Computed values

1. MgNi2O3 (C2/c, monoclinic): MACE-MPA-0 (machine-learned potential) (remark: not the ground state) V/N 9.6 Å^3/atom
2. AlB2-type TaB2 (P6/mmm): DFT-PBEsol V/N 9.1 Å^3/atom; vs experiment: volume 8.90 Å³/atom (diffraction)
3. K2Cd2STeSe (Cm, monoclinic), -0.75% isotropic strain within the (001) plane: DFT-HSE06 calculated smallest valence-to-conduction band gap at the same k-point 2.180 eV, total energy per atom referenced to zero strain 0.218 meV/atom, half-trace of the in-plane stress tensor (compression negative) -0.267 GPa
4. ordered Si0.5Ge0.5 (I-4m2, tetragonal): PET-MAD-S 1.6 (machine-learned potential) V/N 16.9 Å^3/atom
5. HfZrSbP (P-6m2), on the lattice of HfZrAsP: DFT-PBEsol compression modulus 184 GPa
6. CsPo (Pbam, orthorhombic), +1% isotropic strain within the (001) plane: DFT-HSE06 maximum distance from Po to its first-shell neighbors 2.977 Å, εzz (z normal to the (001) plane) -0.512 %
7. HgMg5Se4Te2 (P3m1, trigonal): DFT-HSE06 calculated smallest valence-to-conduction band gap at the same k-point 1.381 eV, hole effective mass (harmonic mean over directions) 0.454 m0
8. LiNbRhTl (F-43m): EV93 calculated smallest valence-to-conduction band gap at the same k-point 0.990 eV
9. K2Al3 (I4/mmm, tetragonal): GW (G0W0@PBE) calculated energy band gap 0.61 eV
10. Zr8NiRuGa2 (P422): MACE-MPA-0 (machine-learned potential) wavenumber of the lowest-lying optical phonon at the Brillouin zone centre (negative if imaginary) 76.79 1/cm
11. Ti7Cu (I4/mmm, tetragonal): DFT-PBEsol V/N 15.8 Å^3/atom
12. FeCoNi2 (Pmmm, orthorhombic): DFT-r2SCAN D(E) averaged from about 0.2 eV below to about 0.2 eV above EF 0.622 states/eV per atom, mean Fermi speed 4.075 10⁵ m/s, spin polarisation near the Fermi level -59.93 %, largest local spin magnetic moment μ_spin 2.930 Bohr magnetons
13. WMo6 (I4/mmm): DFT (LDA) (remark: doubtful) D(E) averaged from about 0.2 eV below to about 0.2 eV above EF 0.586 states/eV per atom
14. Sr2CaNBi (P4/mmm, tetragonal): BLYP+D3 V/N 26.9 Å^3/atom
15. Sn5Ge10Pb (P3m1, trigonal), +2% isotropic strain within the (0001) plane: DFT-PBEsol (remark: doubtful) total energy per atom referenced to zero strain 7.364 meV/atom
16. SrLa2Te2F4 (I4/mmm, tetragonal): DFT-PBEsol hole effective mass (harmonic mean over directions) 0.413 m0, Hill shear modulus 40.42 GPa, Young's modulus (Voigt–Reuss–Hill average) 102.7 GPa, elastic stiffness coefficient c11 125.4 GPa, elastic stiffness coefficient c12 52.88 GPa
17. AuLi2 (I41/amd, tetragonal): DFT-HSE06 D(E) averaged from about 0.4 eV below to about 0.4 eV above EF 0.274 states/eV per atom
18. CsBaP (P4/nmm, tetragonal): DFT-PBEsol hole effective mass (harmonic mean over directions) 1.000 m0, Hill shear modulus 5.15 GPa, Young's modulus (Voigt–Reuss–Hill average) 13.96 GPa, elastic stiffness coefficient c11 28.11 GPa, elastic stiffness coefficient c12 4.63 GPa
19. WPt2Al4 (R-3m, rhombohedral): DFT-PBEsol elastic stiffness coefficient c33 286.2 GPa, elastic stiffness coefficient c44 66.63 GPa, maximum zone-centre vibrational frequency of the computational cell 373.8 1/cm, Poisson's ratio (Voigt–Reuss–Hill average) 0.313, polycrystalline longitudinal elastic wave velocity vl 5.078 km s⁻¹, isotropic aggregate VS 2.650 km s⁻¹
20. ScAgSe2 (P212121): evGW@r2SCAN calculated energy band gap 2.24 eV
21. Mg2NiO4 (Cmmm, orthorhombic): DFT (LDA) calculated energy band gap 1.09 eV
22. CaPbSeS (P4mm, tetragonal): optB88-vdW hole effective mass (harmonic mean over directions) 0.123 m0
23. MgSbTe2Cl (C2/m, monoclinic): DFT-r2SCAN formation enthalpy -0.81 eV per atom
24. Hf3PtSe8 (P-3m1): DFT (LDA) (remark: doubtful: it includes the strain energy of another functional's geometry) formation enthalpy -1.10 eV per atom